rev-vdW-DF2 gives beryllium bromide (BeBr2) (#26) a total magnetic moment per atom of 0.0 μB/atom. r²SCAN+rVV10 predicts that the (10-10) surface of MgTe (P6422) (remark: perhaps lowered by a distortion) has a γ_surf of 0.4 J m⁻². r²SCAN+U predicts that V2SiO4 (#74) has a total magnetic moment per atom of 0.0 μB/atom. DFT (r2SCAN) gives a (031)-oriented surface of cementite-type tricobalt carbide a γ_surf of 2.0 J m⁻². PBEsol+DMFT at 600 K with a fixed double counting gives Co3Cu3H2 (#164) (double counting: fixed, bands: pbesol, kelvin: 600) a magnetic-ion contribution to the states at the poorer edge of the DMFT gap (0 if there is no gap or a wide band sets it) of 0.00 %. DFT (PBEsol) gives CrRuPt4 (#47) a total magnetic moment per atom of 0.0 μB/atom. hybrid DFT (HSE06) gives Zr3NS4O17F5 (#1) a calculated energy gap of 3.2 eV. DFT (r2SCAN) gives Ba2Y2S5 (#12) a calculated energy gap of 1.4 eV. r²SCAN+U predicts that YCu2O4 (#15) has a calculated energy gap of 0.8 eV. DFT (r2SCAN) gives magnesium heptaboride (MgB7) (#74) an atomic volume of 8 Å3/atom. In experiments on it, the volume is 7.95 Å³/atom (293 K, diffraction). DFT (r2SCAN) predicts that gadolinium scandate (GdScO3) (#62) has a maximum atomic magnetic moment μ_max of 6.85 μ_B, a J_s of 0.00 T and an E(lowest non-FM order) − E(FM) of -1.6 meV per magnetic atom. DFT (r2SCAN) gives Nb3Mn3ZnSi2 (#62) a crystallographic density D_x of 7.02 g/cm^3, an energy relative to the most stable decomposition products of 75 meV per atom, a cohesive energy of 4.81 eV per atom and a total density of states (TDOS) at E_F of 0.63 per eV per atom. r²SCAN with the coupling to phonons gives Mn2MoSi (#225) a γ (r2SCAN) of 5.02 mJ/(mol K²). r²SCAN, by a search for non-collinear orders predicts that KBa2Nb2MoO9 (P-3m1) has a M_tot (noncollinear) of 0.00 μB per formula unit. DFT (r2SCAN) gives LiZr6TiB16 (#191) a ΔE_f of -0.9 eV per atom. r²SCAN+U predicts that Sr2CoRuO6 (C2/m) has an atomic volume of 12 Å3/atom. DFT (r2SCAN) predicts that Be2Si (Fm-3m) has a total magnetic moment per atom of 0.0 μB/atom. DFT (r2SCAN) predicts that LiFe3Pd4Al8 (#166) has a calculated energy gap of 0.0 eV. DFT (PBEsol) gives GaV4S8 (#216) a calculated energy gap of 0.0 eV. Measurements on it find a band gap of 0.2 eV (single crystal, 300 K, extrapolation of the optical conductivity edge). DFT (r2SCAN) gives B6Sb (#166) a crystallographic density D_x of 4.29 g/cm^3, an energy relative to the most stable decomposition products of 1 meV per atom and a cohesive energy of 5.67 eV per atom. hybrid DFT (HSE06) gives Al3CrO6 (#148) a maximum atomic magnetic moment μ_max of 2.41 μ_B, a J_s of 0.00 T and an E(lowest non-FM order) − E(FM) of -96 meV per magnetic atom. DFT (r2SCAN) predicts that CuWO3 (#167) has a ΔE_f of -1.6 eV per atom. DFT (r2SCAN) gives Ru2CuSn (Ama2) a ΔE_f of 0.0 eV per atom. r²SCAN with spin-orbit coupling, self-consistent predicts that Y2W2Fe3Co12 (#166) has a magnetic anisotropy constant K (r²SCAN, self-consistent) of 1.10 MJ/m³ and a magnetocrystalline anisotropy energy (MAE) per magnetic atom from self-consistent r²SCAN calculations of 0.116 meV.